Computed values

MEAM (force field) run on 4H-elemental silver finished: average volume per atom = 16.9 Å^3/atom; vs measured: volume = 18.04 Å³/atom (diffraction)
GGA-PBEsol run on SnGe2C3 in Imm2, (010) surface, 15.0 Å film, hydrogen-capped finished: calculated minimum direct band gap = 1.605 eV
r²SCAN run on LiIn3 in Pm-3m, substitutional Zn on the In site, 1/24 substitution (remark: doubtful) finished: mean density of states in a window of roughly ±0.4 eV centred on EF = 0.321 states/eV per atom
GGA-PBEsol run on WO3 in Pm-3m, neutral H interstitial, 32-atom cell finished: total spin magnetic moment of the cell = 0.967 Bohr magnetons
GGA-PBEsol run on Pb2AlTaO6 in P4/mmm, substitutional N on the O site (next to 1 Al and 1 Ta), 1/18 substitution (remark: doubtful: the moment doesn't fit the electron count, so bands are partly filled on this k-mesh) finished: total spin magnetic moment of the cell = 0.833 Bohr magnetons, highest spin moment of any atom = 0.504 Bohr magnetons
PET-OMat-S (machine-learned potential) run on VMnN(110) in I41md, slab thickness = 5.6 Å finished: surface energy γ = 2.03 J/m^2
PBEsol0 run on Pb2HfZrO6 in P4mm (remark: doubtful: it includes the strain energy of another functional's geometry) finished: energy of mixing ΔE_mix (reference states: PbHfO3 and PbZrO3, both in space group P4mm) = 0.744 meV/atom
LDA run on TiRuNiAl(110) in P4mm, slab thickness = 8.7 Å finished: workfunction = 4.50 eV
HSE06@PBE run on layered α-lithium metaaluminate, neutral F in an interstitial position, -0.75% biaxial strain in the (0001) plane (cubic {111}), 28-atom supercell finished: calculated widest band gap in the vicinity of the Fermi level = 4.878 eV, calculated occupied-unoccupied gap = 3.372 eV, total spin magnetic moment of the cell = 1 Bohr magnetons, highest spin moment of any atom = 0.320 Bohr magnetons
GGA-PBEsol run on LiAg2Cd in Fm-3m finished: average volume per atom = 16.9 Å^3/atom
vdW-DF run on 1T-chromium ditelluride, isolated sheet, 1L finished: magnetic moment per atom = 0.81 μ_B/atom
TPSS run on corundum-type indium sesquioxide(0001), slab thickness = 9.7 Å finished: ionization energy = 6.26 eV; vs measured: In2O3 (Ia-3): ionisation energy = 8.15 eV
r²SCAN run on pyrite-type palladium diarsenide(001), slab thickness = 12.0 Å finished: mean density of states in a window of roughly ±0.2 eV centred on EF = 0.257 states/eV per atom
LDA run on GeSi5N8 in I-4, substitutional In on the Si site (site 2 of 2), 1/10 substitution finished: calculated widest band gap in the vicinity of the Fermi level = 2.518 eV, calculated occupied-unoccupied gap = 0.000 eV
PW91 run on hexagonal titanium diboride finished: mean density of states in a window of roughly ±0.4 eV centred on EF = 0.131 states/eV per atom
GGA-PBEsol run on Ni2MnIn(110) in Fm-3m, slab thickness = 8.4 Å finished: surface energy γ = 1.59 J/m^2
GGA-PBE run on Ag2ReTcO8 in I-4, neutral Ag vacancy (site 1 of 2), 24-atom cell finished: calculated widest band gap in the vicinity of the Fermi level = 2.125 eV, calculated occupied-unoccupied gap = 0.000 eV
r2SCAN+SOC run on AgCdSb3 in I4mm finished: calculated band gap Eg = 0.00 eV
GGA-PBE run on Si2CGe(11-20) in P3m1, slab thickness = 8.6 Å (remark: doubtful: it includes the strain energy of another functional's geometry) finished: surface energy γ = 0.21 J/m^2
rev-vdW-DF2 run on SnPtS2Se2 in P3m1, neutral Sn on the S site (next to 3 Sn), 24-atom host supercell, chemical potentials taken from the elemental phases finished: formation energy E_f = 1.58 eV
GGA-PBEsol run on W6C5 in C2/m, (010) surface, 4.6 Å film finished: workfunction = 4.92 eV
PBE+D3(BJ) run on nevskite (bismuth monoselenide), substitutional Pb on the Bi site (site 2 of 3), 1/18 substitution finished: substitutional energy = -0.27 eV
GGA-PBE run on Ba2SeS3 in P1 (remark: doubtful) finished: effective mass of electrons = 0.30 mₑ
GGA-PBE run on Zr2TiN3 in Immm finished: mean density of states in a window of roughly ±0.4 eV centred on EF = 0.404 states/eV per atom, ħω_p (directional average) = 7.391 eV, direction-averaged ρλ = 7.130 10⁻¹⁶ Ω m², energy of mixing ΔE_mix (reference states: ZrN and TiN, both in space group Fm-3m) = 48.02 meV/atom